Simulation summary

rhombohedral Al16Ca7Mg10Te40 [#146]; HSE06; calculated direct band gap: 2.36 eV
orthorhombic Cd3S2Te [#43]; HSE06; calculated direct band gap: 1.67 eV
orthorhombic Nd2Se3 [#62]; HSE06 (remark: 4f levels left out); calculated direct band gap: 0.93 eV; vs observed: Nd2Se3 (I-43d): band gap = 1.6 eV
tetragonal CuO4Tc [#88]; HSE06; calculated direct band gap: 1.13 eV
tetragonal O5V2 [#84]; HSE06; calculated direct band gap: 3.99 eV; vs observed: O5V2 (Pmmn): smallest direct gap = 2.3 eV (powder, diffuse reflectance)
rhombohedral B6CaO18Sr6Zr [#148]; HSE06; calculated direct band gap: 6.18 eV
orthorhombic ordered Cd0.75Zn0.25O [#31]; HSE06; calculated direct band gap: 1.31 eV; vs observed: Cd0.75Zn0.25O (alloy, Fm-3m): optical gap = 2.8 eV
orthorhombic O4PoSiY2 [#57]; HSE06; calculated direct band gap: 2.37 eV
hexagonal GaTe; HSE06; calculated direct band gap: 1.48 eV; calculated band gap with SOC: 0.78 eV; vs observed: GaTe (P63/mmc): smallest direct gap = 1.45 eV (film, optical transmission)
BeGeSb2 [I-42d]; HSE06; calculated direct band gap: 0.93 eV; calculated band gap with SOC: 0.31 eV
monoclinic O2SSeZr2 [#4]; HSE06; calculated direct band gap: 3.80 eV
mullite-type Bi2Ga4O9; HSE06; calculated direct band gap: 4.22 eV; vs observed: band gap = 2.75 eV (powder)
orthorhombic HLi2N [#62]; HSE06; calculated direct band gap: 4.02 eV; density ρ: 1.44 g/cm3; E_hull (compound itself excluded from the hull): 15 meV atom⁻¹; vs observed: HLi2N (anti-fluorite, Fm-3m): density = 1.48 g/cm³
Ca9Si4O16(O2) [P21/c]; HSE06; calculated direct band gap: 4.31 eV; density ρ: 2.85 g/cm3; E_hull (compound itself excluded from the hull): 62 meV atom⁻¹
monoclinic Bi2O12P3Rb3 [#15]; HSE06; calculated direct band gap: 4.74 eV; calculated band gap with SOC: 3.87 eV
rhombohedral InScSe2 [#166]; r2SCAN+rVV10; calculated direct band gap: 0.87 eV